DFT results

Compound; Space group; System; experiment; Method; Remark; Result
monoclinic Ge2O12SiSn3; #3; -; -; DFT-r2SCAN; -; formation energy per atom -1.8 eV/atom
hexagonal In9KNi2; #191; neutral point defect V_In (next to 8 In and 2 Ni), periodic cell with 24 atoms; -; DFT-r2SCAN; -; near-Fermi-level density of states (DOS, window half-width ≈ 0.4 eV) 0.302 states/eV per atom
In3GaN4; P-43m; -; -; DFT-HSE06; -; calculated E_gap 1.0 eV
monoclinic Hf4S10Zr; #12; -; -; PBE+D3(BJ); -; mean spacing of neighbouring layers 5.748 Å
TaNbN2; P-6m2; Bi substituting for Ta, 1 in 9; -; DFT-PBE; -; near-Fermi-level density of states (DOS, window half-width ≈ 0.4 eV) 0.204 states/eV per atom
orthorhombic Si4TiW(110) surface; #22; t_film = 8.1 Å; -; DFT-PBEsol; -; near-Fermi-level density of states (DOS, window half-width ≈ 0.2 eV) 0.509 states/eV per atom
monoclinic Mo4W3(110) surface; #12; t_film = 12.9 Å; -; EAM (force field); -; surface energy σ 2.5 J m-2
monoclinic AsGa6P3Sb2(100) surface; #5; t_film = 18.4 Å; -; DFT-PBE; -; electron affinity χ 4.1 eV
tetragonal ferrous chloride(100) surface; #136; t_film = 11.9 Å; -; DFT (LDA); not the ground state; "near-Fermi-level density of states (DOS, window half-width ≈ 0.2 eV) 1.068 states/eV per atom; spin polarisation near the Fermi level -100 %; max. atomic spin moment ms 3.550 Bohr magnetons"
cubic barium chloride(111) surface; #225; t_film = 4.3 Å; -; PET-MAD-S 1.6 (machine-learned potential); -; surface energy σ 0.2 J m-2
Nb2WCo9; R3m; -; -; DFT-PBEsol; -; near-Fermi-level density of states (DOS, window half-width ≈ 0.4 eV) 0.973 states/eV per atom
hexagonal MoRu6W; #187; point defect Ag_Ru (site 1 of 2), with 8.33% silver; -; rVV10; -; near-Fermi-level density of states (DOS, window half-width ≈ 0.4 eV) 0.850 states/eV per atom
ferroelectric LiNbO3; R3c; (11-20) surface, 7.8 Å film; bulk LiNbO3 (R3c): optical gap = 3.91 eV (UV absorption edge at an absorption coefficient of 20 cm-1); HSE06@PBE; -; calculated E_gap 4.9 eV
Ti3CN2; C2/m; -; -; DFT-PBEsol; -; formation energy per atom -1.6 eV/atom
hexagonal C3Mo2W(11-20) surface; #187; t_film = 4.3 Å; -; DFT (LDA); -; E_vac − EF 4.6 eV
Cd3Se2Te; P3m1; -; -; DFT-PBE; -; formation energy per atom -0.6 eV/atom
beta-sodium aluminate(010) surface; -; t_film = 3.5 Å; -; HSE06@PBE; -; electron affinity χ 2.5 eV
1T-tin diselenide; -; ultrathin sheet, layer count 3; SnSe2 (P-3m1): electron affinity = 5.18 eV (n-type); PBE+D3(BJ); -; electron affinity χ 5.3 eV
monoclinic CdCl4Zn; #10; -; -; PBE0@PBE; -; calculated minimum direct band gap 5.812 eV
trigonal CdMgO4Zn2(11-20) surface; #156; t_film = 8.4 Å; -; DFT-PBE; -; surface energy σ 0.8 J m-2
monoclinic InN3Sc2; #11; -; -; DFT-r2SCAN; doubtful: it includes the strain energy of another functional's geometry; formation energy per atom -1.4 eV/atom
hexagonal CuTi; #187; -; -; PET-MAD-S 1.6 (machine-learned potential); -; "single-crystal elastic constant C11 126.8 GPa; single-crystal elastic constant C12 166.0 GPa; single-crystal elastic constant C13 108.7 GPa; single-crystal elastic constant C33 243.4 GPa; single-crystal elastic constant C44 18.24 GPa"
BaSeS; Cc; (010) surface, 4.9 Å film; -; DFT-r2SCAN; doubtful: it includes the strain energy of another functional's geometry; surface energy σ 0.4 J m-2
orthorhombic Si4TiZr; #22; point defect Hf_Zr, with 16.7% hafnium; -; LAK; -; near-Fermi-level density of states (DOS, window half-width ≈ 0.4 eV) 0.325 states/eV per atom
rhombohedral O3SeSn2; #166; -; -; DFT-r2SCAN; -; directional harmonic mean hole mass ⟨1/mh*⟩⁻¹ 2.131 m0
trigonal GeSi; #156; point defect P_Ge, sublattice concentration 1/18; Si0.5Ge0.5 (alloy, amorphous): optical gap = 1.45 eV (film, hydrogenated a-Si,Ge:H, about 50 at.% Ge, glow discharge, Tauc plot); DFT-r2SCAN; -; "calculated largest energy gap near the Fermi level 0.373 eV; calculated ε(lowest unoccupied) − ε(highest occupied) 0.000 eV"
Fe2CoNiB2; Fmm2; (110) surface, 3.6 Å film; -; DFT-PBEsol; -; E_vac − EF 4.2 eV
cubic calcium zirconate; #221; point defect Nb_Zr, with 25% niobium; -; DFT-PBE; doubtful; "net spin magnetization integrated over the cell 0.118 Bohr magnetons; max. atomic spin moment ms 0.052 Bohr magnetons"
Sc2AlGaO6; R3; -; -; SevenNet-0 (machine-learned potential); -; atomic volume 11 Å³ per atom
trigonal Mo2S7SeW2; #156; -; -; PBE+D3(BJ); -; formation energy per atom -0.9 eV/atom
Li2MgCd; Fm-3m; -; -; PW91; -; "near-Fermi-level density of states (DOS, window half-width ≈ 0.2 eV) 0.366 states/eV per atom; average Fermi velocity 9.664 10⁵ m/s"
γ-indium monoselenide; #160; ultrathin sheet, 1 ML; InSe (layered, R3m): electron affinity = 4.45 eV (few layers); r2SCAN+rVV10; -; electron affinity χ 4.3 eV